crystal; space group; method; V/N [Å³ per atom]; expt.
BaCr2F6 (barium chromium fluoride); I4_122; r2SCAN+U; 15.4; -
CsAs4O6F; P1; rev-vdW-DF2; 18.5; -
NaRa2CuO4 (sodium radium copper oxide); I4/mmm; DFT (r2SCAN); 17.1; -
NaCuTe; P4/nmm; DFT (r2SCAN); 22.5; volume = 22.73 Å³/atom (diffraction)
tetragonal cobalt(II) selenide; P4/nmm; DFT (r2SCAN); 19.9; CoSe (P63/mmc): volume = 15.12 Å³/atom (diffraction)
LiReO4; F-43m; DFT (r2SCAN); 25.1; LiReO4 (P-1): volume = 14.47 Å³/atom (diffraction)
BaZn2BiAs; Pnma; DFT (r2SCAN); 26.4; -
LiMgPtSb; F-43m; DFT (r2SCAN); 17.4; -